Simulation summary

Calculations on Mg substituting for Ni in ilmenite NiTiO3 [R-3] (1 in 8) with DFT-r2SCAN (remark: not the ground state) yield a computed widest gap near the Fermi level of 2.218 eV and a computed gap between filled and empty levels of 2.218 eV.
With DFT-HSE06, we obtain for neutral Fᵢ in ZnCN₂ (zinc cyanamide) [R-3m] (calculated in a cell of 32 atoms) (remark: doubtful: a hybrid seldom loses a moment, so this one has probably kept a false state from its start) a computed widest gap near the Fermi level of 2.776 eV, a computed gap between filled and empty levels of 0.000 eV, a net spin moment of the cell of 0.000 μB and a largest spin moment on one atom of 0.000 μB. In the lab, undoped ZnCN2 (I-42d) shows a band gap of 4.32 eV (indirect gap).